compound & symmetry & case & method & remark & highest zone-center phonon frequency [cm⁻¹] & expt. \\
\hline
Ag$_3$SeO$_4$F & P$\bar{4}$3m, No. 215 & - & SevenNet-0 (machine-learned potential) & without LO-TO splitting & 721 & - \\
K$_2$Li$_2$ThO$_4$ & C2/m, No. 12 & - & MACE-MPA-0 (machine-learned potential) & without LO-TO splitting & 534 & - \\
MnPd$_5$P & P4/mmm, No. 123 & at the lattice parameters of MnNi$_5$P & r²SCAN & without LO-TO splitting & 544 & - \\
BaSrAl$_4$S$_4$Se$_4$ & C222, No. 21 & at a pressure of 2 GPa & GGA-PBEsol & without LO-TO splitting & 484 & - \\
Cu$_2$InSb$_2$ & P$\bar{3}$m1, No. 164 & - & HSE06 & without LO-TO splitting & 179 & - \\
InB3Sb2As2 & Amm2 & - & r²SCAN & without LO-TO splitting & 609 & - \\
Li2InAlSeS3 & P1 & +1.6% biaxial strain in the (001) plane & r²SCAN & without LO-TO splitting & 430 & - \\
orthorhombic SrCuO$_2$ & - & [010]–[001] shear strain: +3.6% & GGA-PBEsol & without LO-TO splitting & 578 & unstrained SrCuO2 (Cmcm): highest zone-centre phonon 580 cm⁻¹ (single crystal, polarized far-infrared reflectivity fit) \\